Calculated properties

| compound | symmetry | theory | remark | atomic volume [Å³/atom] | measured |
|---|---|---|---|---|---|
| Cu1 Eu1 Ga2 Zn1 | I2$_1$2$_1$2$_1$ | r²SCAN | - | 18.5 | - |
| aluminium nitride | Fm$\bar{3}$m | LAK | - | 8.2 | AlN (P63mc): volume = 10.43 Å³/atom (diffraction) |
| Co5 Ta5 Ti1 W1 | Cm | MACE-MPA-0 (machine-learned potential) | not the ground state; doubtful: it relaxed to a cell whose proportions differ from the given one's by over 8% | 14.6 | - |
| Hf1 S4 Zr7 | Cm | r²SCAN | - | 20.3 | - |
| LaYRu2Pb2Si2 | P-1 | r²SCAN+rVV10 | - | 21.4 | - |
| Cl2 Cu1 F1 K1 | I4/mcm | GGA-PBEsol | - | 19.0 | - |
| Co3 Ni2 Pd1 | P$\bar{6}$m2 | r²SCAN | - | 11.5 | - |
| theta-CuGa$_2$ | - | LDA | - | 14.7 | volume = 15.59 Å³/atom (diffraction) |
| C3 Si7 Sn2 | Cm | r²SCAN | - | 16.5 | - |
| Ni8 Sb1 Sn2 | Immm | PET-OMat-S (machine-learned potential) | - | 13.8 | - |
| Cd1 Hg1 Se5 Zn3 | Cm | GGA-PBEsol | - | 24.8 | - |
| Fe1 Hf1 Ni1 Si2 | I$\bar{4}$m2 | GGA-PBEsol | - | 13.2 | - |